DFT (PBEsol) run on Fe2Co3Pt [Cmmm], +0.8% biaxial strain in the (100) plane finished: longest distance from Pt to its first shell of neighbours = 2.859 Å, strain normal to the (100) plane = -0.536 %
DFT (PBE) run on WTiSe3Te, sheet finished: calculated band gap = 0.00 eV
SCAN run on CaHfO2F2 [R3m], -2.4% uniaxial strain along [11-20] finished: calculated band gap = 5.93 eV
MACE-MPA-0+D3(BJ) (machine-learned potential) run on beta-Zn2V2O7 [C2/m], -3.6% uniaxial strain along [100] finished: energy relative to the unstrained cell = 3.239 meV/atom, uniaxial stress, positive in tension = -2.579 GPa
PET-OMat-S (machine-learned potential) run on YBiSc8Ga2N12 [C2/m] finished: energy of formation = -1.28 eV/atom
DFT (PBEsol) run on WMn [Pm-3m] (remark: not the ground state; without LO-TO splitting) finished: top optical phonon = 148 cm-1
DFT (PBEsol) run on MgScSe2I [I-4m2], +1.5% shear strain between [001] and [100] finished: lowest optical phonon at the zone centre (negative if imaginary) = 35.05 cm⁻¹, mean electronic relative permittivity = 5.931, long-wavelength refractive index (mean over directions) = 2.435
mBJ run on Ba2TiSnO6 [Fm-3m] finished: mean electron mass = 0.46 m_e
DFT (PBEsol) run on Ge2SiN4 [Pm] finished: hole mass (harmonic mean over directions) = 1.500 m_e
DFT (PBEsol) run on ordered In0.4Ga0.4Al0.2P [Cm], +1% biaxial strain in the (010) plane finished: lattice constant a = 13.31 Å, lattice constant b = 3.942 Å, lattice constant c = 9.822 Å, density = 4.079 g/cm³, mean distance to the nearest neighbour = 2.404 Å, shortest distance from P to its first shell of neighbours = 2.357 Å
DFT (PBEsol) run on TiSeTe, sheet (remark: doubtful) finished: work function = 5.04 eV
DFT (PBE) run on Cr6InP4 [P-6m2] finished: net moment = 0.17 μB/atom
DFT-LDA run on CdLaYO4 [I4mm] finished: hole mass (harmonic mean over directions) = 1.141 m_e
SevenNet-0 (machine-learned potential) run on Cu2GaAlO4 [P-3m1], +1% uniaxial strain along [11-20] finished: energy relative to the unstrained cell = 0.645 meV/atom, uniaxial stress, positive in tension = 1.899 GPa
DFT (PBE) run on MnFe2 [Fmmm] finished: volume = 11.2 Å³/atom
vdW-DF-cx run on Ba2TiTaO6 [P4/mmm], -2.25% biaxial strain in the (001) plane, other dimensions held finished: density of states within about 0.2 eV of the Fermi level = 0.195 states/eV per atom, energy relative to the unstrained cell = 20.60 meV/atom, mean in-plane stress, positive in tension = -11.83 GPa
MACE-MPA-0 (machine-learned potential) run on Co5Pd [P-3m1], -0.8% uniaxial strain along [1-100] finished: volume = 11.8 Å³/atom
MACE-MPA-0 (machine-learned potential) run on Sb2S3, sheet, +2% uniaxial strain in its plane, at right angles to a shortest lattice vector finished: energy relative to the unstrained cell = 0.599 meV/atom, uniaxial stress, positive in tension = 0.224 N/m
PET-MAD-S 1.6 (machine-learned potential) run on MgZn [P-6m2] finished: lowest optical phonon at the zone centre (negative if imaginary) = 140.8 cm⁻¹
DFT (PBE) run on ordered Ba0.5Sr0.5PbO3 [Cmmm] finished: shear modulus (Hill average) = 50.66 GPa, Young's modulus (Hill average) = 130.3 GPa, Poisson's ratio (Hill average) = 0.286, longitudinal speed of sound in a polycrystal = 4.695 km/s, transverse speed of sound in a polycrystal = 2.570 km/s, elastic Debye temperature = 339.1 K
DFT (PBE) run on SnC3 [P-4m2], +1.6% uniaxial strain along [001], other dimensions held finished: energy relative to the unstrained cell = 3.677 meV/atom, uniaxial stress, positive in tension = 7.473 GPa
DFT (r2SCAN) run on ordered ZrSn0.5Si0.5O4 [Pmmm] finished: calculated band gap = 2.18 eV
BLYP+D3 run on CaCu2O4 [I41/a], -1.5% biaxial strain in the (001) plane finished: mean electron mass = 2.71 m_e
DFT (PBE) run on Ni3Pd [Fm-3m] finished: density of states within about 0.2 eV of the Fermi level = 1.624 states/eV per atom, mean Fermi velocity = 2.196 10⁵ m/s, spin polarisation near the Fermi level = -74.89 %, largest spin moment on one atom = 0.738 μB
hybrid DFT (HSE06) run on In5AlSb2As4 [Pmm2] finished: calculated smallest direct gap = 0.504 eV
DFT (PBEsol) run on ordered W0.5Mo0.5O3 [P2_1], -2.25% uniaxial strain along [010] (remark: doubtful) finished: mean electron mass = 0.66 m_e
SCAN run on CuAu-I Ga0.5Al0.5As, +1% biaxial strain in the (001) plane finished: volume = 23.1 Å³/atom
vdW-DF-cx run on ordered In0.25Ga0.75Te0.5Se0.5 [P3m1], -2.4% biaxial strain in the (0001) plane finished: energy relative to the unstrained cell = 9.876 meV/atom, mean in-plane stress, positive in tension = -2.385 GPa
PBE+D3(BJ) run on TiWMo2S8 [P3m1] finished: volume = 17.5 Å³/atom
DFT (PBEsol) run on lanthanum yttriate (LaYO3) [P3m1], at 10 GPa finished: lattice constant a = 3.732 Å, lattice constant c = 5.665 Å, density = 6.704 g/cm³, mean distance to the nearest neighbour = 2.270 Å, shortest distance from La to its first shell of neighbours = 2.286 Å, longest distance from La to its first shell of neighbours = 2.532 Å
rigid-ion Morse (force field) run on ordered Ge0.25Si0.75O2 [P2/m], +1% biaxial strain in the (001) plane finished: volume = 8.7 Å³/atom
revPBE run on B1 scandium monoantimonide finished: bulk modulus = 63 GPa; vs measured: bulk modulus = 58 GPa (powder, synchrotron X-ray diffraction under pressure)